{"formula": "tetragonal Al₂GaInSb₄", "sg": "P4̄2m", "xc": "SCAN0", "theoretical Eg [eV]": 1.53}
{"formula": "Y3GaO6", "sg": "Cmc21", "case": "at 8 GPa", "measured": "Y3GaO6 (Cmc21) at ambient pressure: band gap = 5.49 eV (powder, UV-visible absorption)", "xc": "N12", "theoretical Eg [eV]": 4.25}
{"formula": "CGaV₂ MAX phase", "case": "+3.6% uniaxial strain along [11-20]", "xc": "PET-OMat-S (machine-learned potential)", "strain energy per atom [meV/atom]": 11.45, "uniaxial stress (tension positive) [GPa]": 8.169}
{"formula": "Ti4MoRu3", "sg": "P4/mmm", "xc": "rVV10", "remark": "doubtful: it includes the strain energy of another functional's geometry", "formation energy from the elements [eV/atom]": -0.56}
{"formula": "tetragonal BCaPd₃", "sg": "P4mm", "xc": "r²SCAN", "min. optical phonon freq. at Γ (imag. as negative) [cm⁻¹]": 110.1}
{"formula": "orthorhombic O₂Sr", "sg": "Immm", "measured": "O2Sr (I4/mmm): volume = 13.76 Å³/atom (diffraction)", "xc": "HSE06", "average volume per atom [A^3/atom]": 15.3}
{"formula": "Y6InBiO2", "sg": "Fm-3m", "xc": "LDA", "electronic DOS in a window of about ±0.4 eV centered on the Fermi energy [states/eV per atom]": 0.777, "alloy formation enthalpy from the Pm3̄m parent compounds Y₃InO and Y₃BiO [meV/atom]": 4.956}
{"formula": "trigonal HfS₄Sn", "sg": "P3m1", "case": "+1.5% uniaxial strain along [1-100]", "xc": "rVV10", "average volume per atom [A^3/atom]": 23.6}